## LuAu2 in P6/mmm, hexagonal
r²SCAN results
density of states within about 0.2 eV of the Fermi level: 0.574 states/eV per atom
mean Fermi velocity: 6.169 10⁵ m/s

## DyHgPb in F-43m, cubic
DFT-LDA results
calculated band gap: 0.00 eV

## CsIrF6 in R-3m, rhombohedral, under uniaxial strain of +1.5% in the [0001] direction
WC results
remark: doubtful: the average over energy may be far from the value at the Fermi level itself, and can even change the other way
density of states within about 0.2 eV of the Fermi level: 0.975 states/eV per atom

## IrSi2 in Fm-3m, cubic
GGA-PBEsol results
density of states within about 0.2 eV of the Fermi level: 0.316 states/eV per atom
mean Fermi velocity: 8.450 10⁵ m/s
shear modulus (Hill average): 24.32 GPa
Young's modulus (Hill average): 70.05 GPa
elastic constant C11: 214.0 GPa
elastic constant C12: 186.5 GPa

## Fe7Ni3 in C2/m, monoclinic
r²SCAN results
density of states within about 0.2 eV of the Fermi level: 0.745 states/eV per atom
spin polarisation near the Fermi level: -67.08 %
largest spin moment on one atom: 2.792 μB

## Co2Pt7 in P-31m, trigonal
AM05 results
energy of formation: -0.04 eV/atom

## Mg2MoInO6 in R3, +2% biaxial strain in the (0001) plane, other dimensions held
PBEsol+U results
net moment: 0.10 μB/atom

## C10H4Br2N4S4 in P21/c, monoclinic, 2 GPa
r2SCAN+D3(BJ) results
remark: without LO-TO splitting
top optical phonon: 3250 cm-1

## Ba2CoCuN in P4/mmm, on the lattice of Ba2CoAuN
MS0 results
remark: doubtful
largest spin moment on one atom: 1.150 μB

## V2Se5 in Pmmn, orthorhombic
TASK results
calculated smallest direct gap: 0.742 eV

## MgScNO in Pbcm, orthorhombic
HSE results
longest distance from N to its first shell of neighbours: 2.197 Å

## BaBiF6 in C2/m, monoclinic
MS-PBEl results
density of states within about 0.2 eV of the Fermi level: 0.448 states/eV per atom

## CrTe2F in R-3m
MS-B86bl results
remark: doubtful: it includes the strain energy of another functional's geometry
energy of formation: -0.56 eV/atom

## γ-trisilicon tetranitride, (111) biaxial strain, ε = +3%
GFN1-xTB (tight binding) results
volume: 9.5 Å³/atom
measured: unstrained Si3N4 (P63/m): volume 10.39 Å³/atom (150 K, diffraction)

## vanadium hemicarbide (V2C) in P-3m1, trigonal
GFN1-xTB (tight binding) results
elastic constant C44: 46.89 GPa
Poisson's ratio (Hill average): 0.280
longitudinal speed of sound in a polycrystal: 5.938 km/s
transverse speed of sound in a polycrystal: 3.282 km/s
elastic Debye temperature: 491.3 K
measured: V2C (phase not stated): Debye temperature 490 K (calorimetric, low-temperature specific heat)

## elemental fluorine (F) in R-3m, rhombohedral, 2 GPa
r2SCAN+D4 results
remark: doubtful
hole mass (harmonic mean over directions): 3.846 m_e

## AuNi4In in Cmmm, orthorhombic
GGA-PBEsol results
elastic Debye temperature: 304.6 K

## Hf2Ta3Si4 in P21/c, monoclinic
HSE results
calculated band gap: 0.00 eV

## COSe in R3m, rhombohedral
rVV10 results
volume: 22.3 Å³/atom

## Mg4HgS2Te3 in Cm, monoclinic
SCAN0 results
calculated band gap: 2.91 eV

## CH3Cl in P21/c, monoclinic, 4 GPa
DFT-LDA results
hole mass (harmonic mean over directions): 1.385 m_e

## Ti4GaC2O in P-6m2, hexagonal
LDA+U results
calculated band gap: 0.00 eV

## Ca2CoO3 in Immm, orthorhombic, at the lattice parameters of Ca2MnO3
GGA-PBEsol results
net moment: 0.00 μB/atom

## stannite CZSiS, (110) biaxial strain, ε = +0.8%
r²SCAN results
lattice constant a: 5.228 Å
lattice constant c: 10.57 Å
density: 4.011 g/cm³
mean distance to the nearest neighbour: 2.213 Å
shortest distance from Zn to its first shell of neighbours: 2.353 Å
longest distance from Zn to its first shell of neighbours: 2.368 Å
measured: unstrained Cu2ZnSiS4 (orthorhombic wurtz-stannite, Pmn21): density 3.97 g/cm³ (calculated from X-ray cell)